Calculated properties

compound & space group & system & theory & result & experiment \\
\hline
CrAu4 & C2/m & - & LDA & DOS near E$_F$ (about ±0.4 eV) 0.529 states/eV per atom; max. atomic spin moment m$_s$ 3.364 μ_B & CrAu4 (Au4X structure, I4/m): ordered moment 3.2 μB (for Cr, literature magnetic measurement) \\
MnRu2Sn & R-3m & - & N12 & DOS near E$_F$ (about ±0.4 eV) 0.666 states/eV per atom; max. atomic spin moment m$_s$ 3.059 μ_B & MnRu2Sn (Fm-3m): ordered moment 3.4 μB (for Mn, 15 K, neutron powder diffraction) \\
W$_2$SiC & Imm2 & - & GGA-PBEsol & DOS near E$_F$ (about ±0.4 eV) 0.308 states/eV per atom; highest Γ-point phonon frequency of the simulation cell 616.1 cm^-1; excess enthalpy over a mechanical mixture of P-6m2 WC and P-6m2 WSi 400.2 meV/atom & - \\
SnZr$_3$STe$_7$ & P3m1 & - & rVV10 & DOS near E$_F$ (about ±0.4 eV) 0.401 states/eV per atom; Hill-averaged shear modulus G$_H$ 13.93 GPa; aggregate Young's modulus Y (VRH) 36.04 GPa; elastic constant C$_{11}$ 69.78 GPa; elastic constant C$_{12}$ 21.79 GPa; elastic constant C$_{13}$ 15.28 GPa & - \\
Ge$_2$Sn$_3$Si$_2$C & Amm2 & - & LDA & DOS near E$_F$ (about ±0.4 eV) 0.253 states/eV per atom; highest Γ-point phonon frequency of the simulation cell 507.6 cm^-1 & - \\
Mg2LaYNi4Ga4 & C2/m & - & r²SCAN & DOS near E$_F$ (about ±0.4 eV) 0.561 states/eV per atom; highest Γ-point phonon frequency of the simulation cell 318.6 cm^-1; excess enthalpy over a mechanical mixture of P-3m1 MgLaNi$_2$Ga$_2$ and P-3m1 MgYNi$_2$Ga$_2$ 5.815 meV/atom & - \\
Sc$_2$GeSe & C2/m & - & r²SCAN & DOS near E$_F$ (about ±0.4 eV) 0.204 states/eV per atom & - \\
ordered LiNi$_2$As$_{0.5}$P$_{1.5}$ & Amm2 & - & SOGGA11 & DOS near E$_F$ (about ±0.4 eV) 0.581 states/eV per atom; excess enthalpy over a mechanical mixture of I4/mmm LiNi$_2$P$_2$ and I4/mmm LiNi$_2$As$_2$ 7.877 meV/atom & - \\
NiWSe4 & P2/c & - & GGA-PBEsol & DOS near E$_F$ (about ±0.4 eV) 0.626 states/eV per atom; Hill-averaged shear modulus G$_H$ 35.50 GPa; aggregate Young's modulus Y (VRH) 95.65 GPa; Poisson's ratio (Voigt–Reuss–Hill average) 0.347; longitudinal acoustic velocity (polycrystalline average) 4.257 km s⁻¹; speed of sound (shear waves, polycrystal) 2.059 km s⁻¹ & - \\
B2La2NiPtRh4 & I4/mmm & - & LDA & DOS near E$_F$ (about ±0.4 eV) 0.229 states/eV per atom & - \\
TaNbC (tantalum niobium carbide) & Cm & - & AM05 & DOS near E$_F$ (about ±0.4 eV) 0.438 states/eV per atom & - \\
ordered ZrTe$_{0.5}$Se$_{0.5}$ & Imma & - & vdW-DF3-opt1 & DOS near E$_F$ (about ±0.4 eV) 0.600 states/eV per atom; excess enthalpy over a mechanical mixture of P4/nmm ZrTe and P4/nmm ZrSe 29.57 meV/atom & - \\
Ti$_3$Sn$_2$S$_5$Se$_5$ & P3m1 & - & LDA & DOS near E$_F$ (about ±0.4 eV) 0.292 states/eV per atom & - \\
Cr-W-Ni compound Cr$_2$WNi$_9$ & P-3m1 & - & r²SCAN & DOS near E$_F$ (about ±0.4 eV) 0.886 states/eV per atom; electron spin polarization in an energy window around E$_F$ 53.87 %; highest Γ-point phonon frequency of the simulation cell 289.5 cm^-1; max. atomic spin moment m$_s$ 2.941 μ_B; excess enthalpy over a mechanical mixture of Pm-3m CrNi$_3$ and Pm-3m WNi$_3$ -62.84 meV/atom & - \\
HfScRh$_2$Cu$_2$Si$_4$ & C222 & - & r²SCAN+SOC & DOS near E$_F$ (about ±0.4 eV) 0.499 states/eV per atom & - \\
Si$_{10}$GeC & Cm & - & GFN1-xTB (tight binding) & DOS near E$_F$ (about ±0.4 eV) 0.124 states/eV per atom; excess enthalpy over a mechanical mixture of P3m1 Si$_5$C and P3m1 Si$_5$Ge -16.50 meV/atom & - \\
L10 TiAl & - & - & LDA (VWN) & DOS near E$_F$ (about ±0.4 eV) 0.920 states/eV per atom & - \\
Hf3AgAu2Zn6 & Immm & - & WC & DOS near E$_F$ (about ±0.4 eV) 0.419 states/eV per atom & - \\
Zr-Co compound Zr$_2$Co & I4/mcm & - & r²SCAN & DOS near E$_F$ (about ±0.4 eV) 1.031 states/eV per atom; highest Γ-point phonon frequency of the simulation cell 207.2 cm^-1 & - \\
La$_3$Y$_3$InGa$_2$Ge$_3$ & C2 & - & HISS & DOS near E$_F$ (about ±0.4 eV) 0.546 states/eV per atom & - \\
Cs-Cu-Au-Ag compound Cs$_4$CuAu$_2$Ag & Pmm2 & - & GGA-PBEsol & DOS near E$_F$ (about ±0.4 eV) 0.287 states/eV per atom; Hill-averaged shear modulus G$_H$ 5.96 GPa; aggregate Young's modulus Y (VRH) 15.49 GPa; highest Γ-point phonon frequency of the simulation cell 209.1 cm^-1; excess enthalpy over a mechanical mixture of Pmm2 Cs$_4$Au$_3$Ag and Pmm2 Cs$_4$Cu$_3$Ag -15.02 meV/atom; Poisson's ratio (Voigt–Reuss–Hill average) 0.300 & - \\
Ca$_3$W$_2$N$_6$ (calcium tungsten nitride) & I4/mmm & -3.6% biaxial strain in the (001) plane & MS1 & DOS near E$_F$ (about ±0.4 eV) 0.092 states/eV per atom & - \\
Ba-Mg-Au-Sn compound BaMgAu$_2$Sn & F222 & - & TPSS & DOS near E$_F$ (about ±0.4 eV) 0.502 states/eV per atom & - \\
W$_2$O$_3$ (tungsten oxide) & R-3c & - & HSEsol+SOC & DOS near E$_F$ (about ±0.4 eV) 0.073 states/eV per atom & - \\